DFT results

alpha-V<sub>2</sub>O<sub>5</sub> [Pmmn], at 1 GPa; LDA (remark: doubtful: it relaxed to a cell whose proportions differ from the given one's by over 8%); volume per atom: 11 Å^3/atom; vs experimental value: V2O5 (Pmmn) at ambient pressure: volume = 12.91 Å³/atom (diffraction)
MgSnN2 [P3m1], -0.8% biaxial strain in the (11-20) plane; MACE-MPA-0 (machine-learned potential); volume per atom: 14 Å^3/atom
Mg<sub>2</sub>InGa<sub>3</sub>O<sub>8</sub> (magnesium indium gallium oxide) [R-3m], +1.6% biaxial strain in the (0001) plane; GGA-PBEsol; volume per atom: 11 Å^3/atom
ordered Ta<sub>0.5</sub>Nb<sub>0.5</sub>N [P3m1], at 10 GPa; GGA-PBEsol; volume per atom: 12 Å^3/atom
cubic AlLaO3 [Pm-3m], +3% uniaxial strain along [110]; LDA; volume per atom: 11 Å^3/atom; vs experimental value: unstrained AlLaO3 (Pm-3m): volume = 11.08 Å³/atom (diffraction)
SnPtS<sub>4</sub> (tin platinum sulfide) [P-3m1]; rev-vdW-DF2; volume per atom: 21 Å^3/atom
zincblende GaAs [F-43m], -2.4% biaxial strain in the (001) plane; PET-OMat-S (machine-learned potential); volume per atom: 23 Å^3/atom; vs experimental value: unstrained GaAs (F-43m): volume = 22.59 Å³/atom (diffraction)
SbSBr [Pnma], +1% biaxial strain in the (010) plane; PBE+D3(BJ); volume per atom: 26 Å^3/atom; vs experimental value: unstrained SbSBr (Pnma): volume = 26.01 Å³/atom (diffraction)